wurtzite InP (space group P63mc) (+4.5% uniaxial strain along [0001]) was studied in revPBE (remark: doubtful: the gap is so narrow that the bands may be crossed or inverted), where its calculated minimum direct band gap equals 0.138 eV. When InP (P63mc) is measured, the band gap is 1.42 eV (nanostructure, 300 K, photoluminescence).

A sheet of TiSSe was studied in HSEsol, where its calculated minimum direct band gap equals 1.618 eV.

RuCoNiSi6 (space group I4mm) (at 1.5 GPa) was studied in DFT (PBEsol), where its cell volume per atom equals 13 Å^3/atom.

NiMgKO₆I (space group P312, #149) ((0001) in-plane biaxial strain of +1.2%) was studied in PBEsol+U, where its maximum site-projected spin moment equals 1.709 μB.

Within HSE06@PBE, Cd₂SeSO₈ (space group Pm, #6) ((001) in-plane biaxial strain of +1%) is found to have a calculated minimum direct band gap of 4.235 eV.

beta′-AgZn (space group Pm-3m) was studied in DFT-LDA (remark: without LO-TO splitting), where its highest Γ-point phonon frequency equals 167 1/cm.

the magnesium tin titanium oxide Mg₂SnTiO₆ (space group P4mm, #99) was studied in SevenNet-l3i5 (machine-learned potential), where its cell volume per atom equals 14 Å^3/atom.

HfTi3Si4 (space group Pm) (+3% uniaxial strain along [010]) was studied in WC, where its DOS within ~0.2 eV of EF equals 0.297 states/eV per atom.

Within DFT (PBEsol), Rh₂Ni intermetallic (space group P3̄m1, #164) is found to have a heat of formation of 0.1 eV atom⁻¹.

Within rigid-ion Morse (force field), Ruddlesden-Popper Sr2TiO4 (space group I4/mmm) (at 5 GPa) is found to have a cell volume per atom of 13 Å^3/atom. As measured, Sr2TiO4 (I4/mmm) at ambient pressure has a volume of 13.58 Å³/atom (diffraction).

Within DFT (PBEsol), an atomically thin sheet of platinum selenide PtSe₂ is found to have a lowest zone-center optical phonon frequency (negative if imaginary) of 167.4 1/cm.

Within PBE+D3(BJ), the tungsten molybdenum selenide W₃MoSe₈ (space group Imm2, #44) ((010) in-plane biaxial strain of +1.6%) is found to have a lattice constant a of 3.333 Å, a b of 25.39 Å, a cell parameter along the c axis of 5.773 Å, a ρ of 8.698 g/cc, a ⟨dNN⟩ of 2.543 Å and a shortest W–neighbor distance in the first coordination shell of 2.539 Å.